Crystal  Space group  System  Functional  Remark  Result  measured
full-Heusler Co₂CrGa  -  j: 0.2, double counting: fixed, bands: r2scan, kelvin: 600  r2SCAN+DMFT at 600 K with J = 0.2 eV and a fixed double counting  -  resistivity's change with a tenth of the assumed scattering rate 65 %  -
orthorhombic magnesium silicon nitride  -  temperature: 300, grain: 1000  PBEsol  -  lattice thermal conductivity along c at 300 K by the Boltzmann equation in PBEsol 54.52 W/(m K)  thermal conductivity 23 W/(m K) (polycrystal, 300 K)
LaNi₂Si  #166  -  r²SCAN  -  shear modulus 29 GPa; Young's modulus 80 GPa  -
Fe₈C  #139  -  r²SCAN  -  shear modulus 75 GPa; Young's modulus 198 GPa  -
BeAl2O4  Pnma  -  r²SCAN  -  lattice thermal conductivity in its best direction at 300 K by the Boltzmann equation in r2SCAN 34.45 W/(m K)  -
La4Ti5Si4O22  C2/m  -  r²SCAN  the magnetic order is undecided  net moment 0.0 μB per atom  -
Fe₃Al₂Ge  #194  -  r2SCAN+DMFT at 600 K with a fixed double counting  -  resistivity's change with a tenth of the assumed scattering rate 6 %; electrons' thermal conductivity at 600 K by DMFT 9.2 W/(m K)  -
GeAs₄O₁₂  #60  -  HSE06, on the structure from r2SCAN, of the electrons alone, at long wavelengths  -  birefringence in HSE06 0.025; refractive index in HSE06 1.613  -
MgCd3S4  P-43m  -  the Wannier-Mott model (on r2SCAN's masses and permittivity)  by the Wannier-Mott model  calculated binding energy of the exciton that the optical gap counts 0.08 eV  -
anti-CdI2-type dititanium monoxide  -  (011̄1) facet  r²SCAN  -  work function 3.5 eV  -
niobium monoarsenide  #109  -  r2SCAN+rVV10  -  density 7.99 g/cm³; energy above competing phases -118 meV/atom; cohesive energy 5.73 eV/atom; states at Fermi level 0.06 per eV per atom  density 7.93 g/cm³ (tetragonal)
PbGeS₂  #26  (110) facet  r2SCAN+rVV10  -  surface energy 0.4 J/m²  -
Mg4Te3Se  P-43m  -  r2SCAN+rVV10  -  shear modulus 14 GPa; Young's modulus 38 GPa  -
Li₂Mg₂Ge₅O₁₃  #2  -  DD-r2SCANH with spin-orbit coupling  -  calculated band gap 7.0 eV  -
Mg₂HgTe₃  #9  -  r2SCAN+rVV10  -  lowest optical vibration at Γ 24 cm⁻¹; highest vibration at Γ, with the longitudinal shift 280 cm⁻¹  -
calcium polonide  #225  -  HSE06  -  calculated least direct gap 2.41 eV  -